Computed values

Crystal, Space group, Theory, Remark, Highest zone-center phonon frequency [cm-1], experimental value
indium orthovanadate-I, -, r2SCAN meta-GGA, without LO-TO splitting, 975, InVO4 (Cmcm): highest zone-centre phonon = 918 cm⁻¹ (Raman)
Cs3FeSe3, "Cmce, orthorhombic", r²SCAN+rVV10, has imaginary modes; without LO-TO splitting, 276, -
K2S (dipotassium monosulfide), "P63/mmc, hexagonal", r²SCAN+rVV10, has imaginary modes; without LO-TO splitting, 217, -
MoAl4, "Cm, monoclinic", r2SCAN meta-GGA, without LO-TO splitting, 432, -
MgGa2Te3Se, "P1, triclinic", r²SCAN+rVV10, without LO-TO splitting, 276, -
alpha-Na2S2, P-62m, r2SCAN meta-GGA, without LO-TO splitting, 479, "Na2S2 (P63/mmc): highest zone-centre phonon = 450 cm⁻¹ (powder, Raman)"
SrBiGaO5, "C2/c, monoclinic", r2SCAN meta-GGA, without LO-TO splitting, 726, -
MnSnTeO6, "P321, trigonal", r²SCAN+U, without LO-TO splitting, 772, -
ScInSeS, R3m, r2SCAN meta-GGA, without LO-TO splitting, 298, -
2H-copper aluminum dioxide, -, r2SCAN meta-GGA, without LO-TO splitting, 862, "CuAlO2 (rhombohedral delafossite, R-3m): highest zone-centre phonon = 767.2 cm⁻¹ (Raman spectroscopy)"
Ba3Sn2, "P43212, tetragonal", r2SCAN meta-GGA, without LO-TO splitting, 143, -
KSrAsO4·8H2O, "I41md, tetragonal", r2SCAN meta-GGA, without LO-TO splitting, 3537, -
Tb2SnS5, "Pbam, orthorhombic", r2SCAN meta-GGA, without LO-TO splitting, 347, -
In3Ta3O6(BO3)2, "P-62m, hexagonal", r2SCAN meta-GGA, has imaginary modes; without LO-TO splitting, 1274, -
CrOF, "Cmcm, orthorhombic", r²SCAN+U+rVV10, without LO-TO splitting, 639, -
D019 Fe3Ge, -, r2SCAN meta-GGA, without LO-TO splitting, 292, -